PdPb2 (I4/mcm): calculated and measured properties

### Lattice constant a
| source | value | notes |
|---|---|---|
| rVV10 | 7.081 Å | calculated |
| r2SCANh | 6.849 Å | calculated |
| r2SCAN+D4 | 6.902 Å | calculated |
| BEEF-vdW | 7.113 Å | calculated |
| r2SCAN+D3 | 6.882 Å | calculated |
| DFT-PBE | 7.017 Å | calculated |
| MS2 | 6.872 Å | calculated |
| DFT-PBEsol | 6.877 Å | calculated |
| DFT-r2SCAN | 6.936 Å | calculated |
| HSEsol | 6.776 Å | calculated |
| DFT-HSE06 | 6.861 Å | calculated |
| DFT (LDA) | 6.801 Å | calculated |
| PBE0 | 6.859 Å | calculated |
| OFR2 | 6.863 Å | calculated |
| expt. | 6.84 Å | CuAl2 type (C16) |
| expt. | 6.849 Å | CuAl2 type, X-ray diffraction |
| expt. | 6.863 Å | powder XRD |

### Volume
| source | value | notes |
|---|---|---|
| DFT (LDA) | 22.28 Å³/atom | calculated |
| DFT-HSE06 | 23.47 Å³/atom | calculated |
| vdW-DF2 | 27.69 Å³/atom | calculated |
| LAK | 26.53 Å³/atom | calculated |
| BEEF-vdW | 25.35 Å³/atom | calculated |
| SCAN | 23.34 Å³/atom | calculated |
| DFT-PBE | 24.37 Å³/atom | calculated |
| PBE0 | 23.47 Å³/atom | calculated |
| PET-OMat-S (machine-learned potential) | 24.49 Å³/atom | calculated |
| rev-vdW-DF2 | 23.76 Å³/atom | calculated |
| DFT-PBEsol | 22.91 Å³/atom | calculated |
| DFT-r2SCAN | 23.63 Å³/atom | calculated |
| SevenNet-0 (machine-learned potential) | 24.42 Å³/atom | calculated |
| WC | 23.52 Å³/atom | calculated |
| expt. | 22.95 Å³/atom | diffraction |

### Band gap
| source | value | notes |
|---|---|---|
| DFT-HSE06 | 0.00 eV | calculated |
| PBEsol+DMFT | 0.00 eV | calculated |
| DFT (LDA) | 0.00 eV | calculated |
| DFT-r2SCAN | 0.00 eV | calculated |
| r2SCAN+SOC | 0.00 eV | calculated |
| RPBE | 0.00 eV | calculated |
| r2SCAN+rVV10 | 0.00 eV | calculated |
| OFR2 | 0.00 eV | calculated |
| WC | 0.00 eV | calculated |
| DFT-PBEsol | 0.00 eV | calculated |
| HSE12s | 0.00 eV | calculated |
| DFT-PBE | 0.00 eV | calculated |
| TPSS | 0.00 eV | calculated |
| rev-vdW-DF2 | 0.00 eV | calculated |
| expt. | 0 eV | C16, a metal, no gap |